DFT results

crystal, space group, system, experiment, method, remark, result
monoclinic Rh-Pd-Au-In compound RhPdAuIn2, P2/m, (1 1 -3) slab, -, r2SCAN+rVV10, -, WF 4.75 eV
trigonal tungsten hexaazide, P-3, -, -, HSE06+D3, -, computed E_g (direct) 2.85 eV; computed band-gap energy (incl. SOC) 2.78 eV; mass per unit volume 2.52 g/cc; energy relative to competing phases 772 meV atom⁻¹
trigonal lead nickel fluoride (Pb2NiF6), P-3, -, -, r2SCAN+U+rVV10, the magnetic order is undecided, magnetic moment per atom 0.22 Bohr magnetons per atom
orthorhombic strontium nickel osmium oxide (Sr4NiOsO8), Cmmm, (0 0 1) slab, -, DFT (r2SCAN), -, surface formation energy 0.95 J m⁻²
MgTe, P-3m1, -, MgTe (F-43m): band gap = 3.6 eV, r2SCAN+rVV10, -, computed electronic band gap 2.51 eV
Be4GeN4, P42/nmc, (001) surface, -, DFT (r2SCAN), -, surface formation energy 1.79 J m⁻²
tetragonal La3Fe4Si2B2I, I-4m2, spin polarization neglected, -, DFT (r2SCAN), -, mass per unit volume 6.09 g/cc; E_coh 4.89 eV atom⁻¹; N(E_F) 0.932 per eV per atom
trigonal Al2Si2O7, P-31m, (0001) slab, -, DFT (r2SCAN), -, surface formation energy 1.74 J m⁻²
trigonal zinc tantalate, P-31m, -, -, DFT (r2SCAN), -, magnetic moment per atom 0.00 Bohr magnetons per atom
triclinic PbLa3Sb4Se4S8, P1, -, -, r2SCAN+rVV10, -, bulk modulus 42 GPa
monoclinic Ga3Te2Se, Cm, (1 3 3) slab, -, r2SCAN+rVV10, may be polar, surface formation energy 0.46 J m⁻²
orthorhombic Ga3Al2O6(AsO4), Pmn21, -, -, r2SCAN+rVV10, -, electron DOS mass 0.38 m_e; hole DOS mass 11.04 m_e; minimum energy separation to the next conduction band for states near the CBM 1.71 eV; m*_e along the lightest axis 0.38 m_e; largest principal value of the conduction-band effective mass tensor 0.40 m_e; splitting between the spin-up and spin-down conduction band minima 0.00 eV
tetragonal cadmium zinc beryllium telluride (CdZn2BeTe4), P-42m, (0 0 1) slab, -, r2SCAN+rVV10, -, surface formation energy 0.52 J m⁻²
Ni, Fm-3m, no spin, "Ni (Fm-3m): density = 8890 kg/m³ (298 K, 99.6% pure); Ni (fcc, Fm-3m): cohesive energy = 4.44 eV per atom", DFT (r2SCAN), -, mass per unit volume 9.38 g/cc; E_coh 4.53 eV atom⁻¹; N(E_F) 3.422 per eV per atom
inverse spinel copper(II) gallate, Imma, -, "CuGa2O4 (Fd-3m): formation enthalpy = -1228 kJ/mol, or -1.8182 eV/atom (298 K)", r2SCAN+U+rVV10, -, formation enthalpy -1.78 eV atom⁻¹
LaNdWO6, I41cd, -, -, hybrid DFT (HSE06), 4f levels left out, computed E_g (direct) 4.66 eV; computed band-gap energy (incl. SOC) 4.48 eV